PBE predicts that ZrMnSn2 in Pmm2, #25 (ferromagnetic (010) sheets with alternating magnetization) has a calculated band gap of 0.00 eV.
PBE predicts that BaSrZr2O6 in Amm2 (+1.6% biaxial strain in the (100) plane) has a volume of 15.2 Å³/atom.
optB88-vdW gives hcp Au in P63/mmc (+0.5% biaxial strain in the (11-20) plane) a volume of 18.5 Å³/atom. In experiments on unstrained Au (P63/mmc), the volume is 17.77 Å³/atom (diffraction).
vdW-DF-C09 predicts that NiBr2 in R-3m has a lowest optical phonon at the zone centre (negative if imaginary) of 109.5 cm⁻¹.
MACE-MPA-0 (machine-learned potential) predicts that Mn2Ni3Zn in P4/mmm, #123 has a shear modulus (Hill average) of 57.69 GPa, a Young's modulus (Hill average) of 153.5 GPa, an elastic constant C11 of 174.9 GPa, an elastic constant C12 of 140.5 GPa, an elastic constant C13 of 135.8 GPa and an elastic constant C33 of 180.2 GPa.
PBEsol predicts that Hf6TaNbC8 in C2/m, #12 (under biaxial strain of -1.5% in the (001) plane) has a volume of 11.7 Å³/atom.
PBEsol predicts that LaScTa2O8 in Cm (+1.5% uniaxial strain along [001]) has a volume of 13.4 Å³/atom.
PBEsol predicts that Y4In4AlGaN10 in Pm has an electron effective mass of 0.19 m_e.
LDA predicts that Ge2N2O in Cmc21, #36 has a formation energy of -0.79 eV/atom.
PBEsol predicts that Sn2GeTe3 in P-3m1 (+2% biaxial strain in the (0001) plane) has a lattice constant a of 4.408 Å, a lattice constant c of 10.59 Å, a density of 6.458 g/cm³, a mean distance to the nearest neighbour of 3.074 Å, a shortest distance from Te to its first shell of neighbours of 3.003 Å and a longest distance from Te to its first shell of neighbours of 3.147 Å.
r2SCAN predicts that Y2Sc3Al2InN8 in Pmm2, #25 (+3.6% shear, axes [100] and [010]) has an electron effective mass of 0.35 m_e.
LDA gives Zn4Ta2O9 in P-3c1 (+1% biaxial strain in the (10-10) plane) a lattice constant c of 14.15 Å, a density of 7.932 g/cm³, a shortest distance from Ta to its first shell of neighbours of 1.886 Å, a longest distance from Ta to its first shell of neighbours of 2.133 Å and a strain normal to the (10-10) plane of -0.984 %.
PBE0 predicts that silver chromium diselenide in R3m, #160 (under biaxial strain of -0.5% in the (0001) plane) has a calculated band gap of 1.55 eV. In the lab, unstrained AgCrSe2 (ordered layered phase, R3m) shows a band gap of 0.5 eV (single crystal, optical conductivity from reflectivity).
PBE gives SnGeSi2O8 in R3m a calculated band gap of 3.00 eV.
LDA gives SrCd2As2 in P-3m1, #164 a volume of 24.3 Å³/atom.
LDA gives Sr2YInSe5 in Cmc21 a hole mass (harmonic mean over directions) of 0.507 m_e.